Calculated properties

At the r²SCAN level, AgSnF$_{6}$ (No. 2) shows a bulk modulus K of 23 GPa.
At the RPBE level, the (010) surface of CaCuIn2 (Cmcm) shows an E$_{ads}$ of COOH (RPBE) of -1.00 eV, an E$_{ads}$ of HCOO (RPBE) of -2.85 eV and a COOH adsorption energy minus HCOO adsorption energy using the RPBE functional of 1.854 eV.
According to r2SCAN+U, CaCoSi$_{2}$O$_{6}$ (No. 15) has a maximum local moment m$_{max}$ of 2.63 μB, a magnetic polarization J of 0.00 T and a magnetic energy difference ΔE = E$_{other}$ − E$_{FM}$ (lowest-energy other order) of -2 meV per magnetic atom. When it is measured, the ordered moment is 3.3 μB (for Co, neutron powder diffraction).
According to r²SCAN, HfTa$_{5}$C$_{5}$ (No. 12) has a theoretical band gap of 0.0 eV.
According to HSE06+D3, CdGa2SnP4 (I-42m) has a net magnetization of 0.0 Bohr magnetons per atom.
At the r²SCAN level, Sr$_{7}$ZnAl$_{16}$Si$_{16}$O$_{64}$ (No. 1) shows a theoretical band gap of 4.5 eV.
At the r²SCAN level, the NbV$_{3}$C$_{2}$ (001) surface (No. 74) shows a specific surface energy of 3.0 J/m^2.
According to r²SCAN, Ho$_{2}$HgO$_{4}$ (No. 12) has a V/N of 16 Å3/atom.
According to r²SCAN, PrTi$_{6}$As$_{7}$O$_{24}$ (No. 1) has a formation energy per atom of -2.3 eV atom⁻¹.
According to r2SCAN+rVV10, Ba$_{2}$OTe (No. 129) has a V/N of 32 Å3/atom. Experimentally, it has a volume of 31.49 Å³/atom (200 K, diffraction).
According to r²SCAN, BeHf$_{6}$N$_{4}$ (No. 166) has a bulk modulus K of 190 GPa.
According to GGA-PBEsol, BiCd$_{2}$O$_{2}$(AsO$_{4}$) (No. 36) has a density ρ of 7.21 g/cc and a formation energy ΔE$_{cp}$ relative to the most competing phases of -21 meV/atom.
According to r2SCAN+rVV10, a $\mathrm{Cu_{i}}$ center in In$_{2}$AsP (No. 115) has a ΔV on adding one Cu atom of 14.1 Å^3 and a change in the cell's net magnetic moment due to a single copper interstitial of 0.00 μB.
According to r²SCAN, the Fe$_{8}$Al (11$\bar{2}$3) surface (No. 148) has a specific surface energy of 2.5 J/m^2.
At the r²SCAN level, Mg$_{2}$(BO$_{3}$)F (No. 62) shows a V/N of 10 Å3/atom. Experiment gives it a volume of 9.69 Å³/atom (diffraction).
According to r2SCAN+rVV10, Y$_{2}$Se$_{2}$S (No. 71) has a bulk modulus K of 51 GPa.